Simulation summary

- TiGeO<sub>4</sub> [No. 65]: r2SCAN meta-GGA volume 9.9 Å³ per atom
- Nb<sub>3</sub>WO<sub>8</sub> (niobium tungsten oxide) [No. 65], at 3 GPa: r2SCAN meta-GGA volume 11.5 Å³ per atom
- cubic mercury difluoride: SevenNet-l3i5+D3(BJ) (machine-learned potential) volume 14.7 Å³ per atom [expt.: volume 14.17 Å³/atom (diffraction)]
- Sr<sub>2</sub>TiSnO<sub>6</sub> (strontium titanium tin oxide) [No. 225], at 1.5 GPa: vdW-DF-C09 volume 12.6 Å³ per atom
- ordered Ge<sub>0.2</sub>Si<sub>0.8</sub>C [No. 119], (001) plane strained biaxially by +2.4%: DFT (PBE) volume 11.2 Å³ per atom
- CaPbRu2O6 [I-42m]: DFT (PBE) volume 12.2 Å³ per atom
- InCuO [C2/c], at 10 GPa: DFT (PBEsol) volume 14.8 Å³ per atom
- TaIrO4 [P21/c]: DFT-LDA volume 9.9 Å³ per atom
- NbZrO<sub>4</sub> (niobium zirconium oxide) [No. 123], +3.6% [110] uniaxial strain: DFT (PBEsol) volume 10.7 Å³ per atom
- copper monoxide (CuO) [No. 131], +1.5% [001] uniaxial strain: DFT (PBE) volume 11.3 Å³ per atom [expt.: unstrained CuO (C2/c): volume 10.13 Å³/atom (diffraction)]
- Sb5Sn [R32]: DFT (PBEsol) volume 26.5 Å³ per atom
- Cu<sub>2</sub>InGaO<sub>4</sub> (copper indium gallium oxide) [No. 164]: DFT-LDA volume 12.1 Å³ per atom
- FeCoMn2 [Fm-3m]: PET-OMat-S (machine-learned potential) volume 11.2 Å³ per atom
- cerium(III) vanadate (CeVO<sub>4</sub>) [No. 141], (100) plane strained biaxially by -1.6%: SevenNet-l3i5 (machine-learned potential) volume 14.3 Å³ per atom [expt.: unstrained CeVO4 (I41/amd): volume 14.62 Å³/atom (diffraction)]
- Cd3HgSe2Te2 [Pmm2], -3% biaxial strain in the (001) plane: MACE-MPA-0 (machine-learned potential) volume 32.9 Å³ per atom
- beta-silver bismuth diselenide, (11-20) plane strained biaxially by -2.4%: DFT (PBEsol) volume 23.9 Å³ per atom [expt.: unstrained AgBiSe2 (R-3m): volume 24.77 Å³/atom (diffraction)]
- Mg3ZnO4 [Pm-3m]: RPBE volume 10.2 Å³ per atom
- Sr<sub>2</sub>ZrTiO<sub>6</sub> (strontium zirconium titanium oxide) [No. 87], at 1.5 GPa: CHGNet 0.3.0 (machine-learned potential) volume 13.2 Å³ per atom
- AuBi intermetallic [No. 123]: DFT (PBE) volume 24.2 Å³ per atom
- HfSnGe2O8 [Cmm2], +1.2% biaxial strain in the (010) plane: DFT (PBEsol) volume 11.1 Å³ per atom
- YInSi<sub>2</sub>O<sub>7</sub> [No. 5], -1% [001] uniaxial strain: PET-OMat-S (machine-learned potential) volume 12.8 Å³ per atom
- Mo2SeTe3 [Imm2], +2% biaxial strain in the (010) plane: rev-vdW-DF2 volume 25.2 Å³ per atom
- WNbS<sub>4</sub> (tungsten niobium sulfide) [No. 12], at 3 GPa: GFN1-xTB (tight binding) volume 15.9 Å³ per atom
- PdCoSi<sub>4</sub> (palladium cobalt silicide) [No. 166]: PET-OMat-S (machine-learned potential) volume 14.4 Å³ per atom